First-principles data

| Formula | Space group | System | Method | V/N [Å^3/atom] | observed |
|---|---|---|---|---|---|
| MoWRhCo | Pmmm | 1 + 1 superlattice | r2SCAN | 13.7 | - |
| VFe2NiPt | P2/c | superlattice period 2 + 2 | MACE-MPA-0 (machine-learned potential) | 12.6 | - |
| HfIrNiSi3 | R3m | - | r2SCAN | 15.6 | - |
| Mo2NiPt | Pmm2 | 3 + 3 superlattice | HSE06 | 13.9 | - |
| YNiCuZn | R3m | - | SevenNet-0 (machine-learned potential) | 17.2 | - |
| CsRbAg2Cd2Se4 | P-4m2 | superlattice period 1 + 1 | MACE-MPA-0+D3(BJ) (machine-learned potential) | 27.8 | - |
| B1 InSb | - | - | OFR2 | 27.4 | InSb (F-43m): volume 33.98 Å³/atom (diffraction) |
| CrGeO2 | R-3m | - | PBEsol | 11.7 | - |
| TaCoNiAl | P3m1 | superlattice period 3 + 3 | EAM (force field) | 13.7 | - |
| CrFe2Co | I-4m2 | - | PET-OMat-S (machine-learned potential) | 11.2 | - |
| TaNb2SiGe | Cmmm | 2 + 2 superlattice | r2SCAN | 16.2 | - |
| sphalerite-type CdSe | - | - | r2SCAN | 28.7 | CdSe (P63mc): volume 28.05 Å³/atom (diffraction) |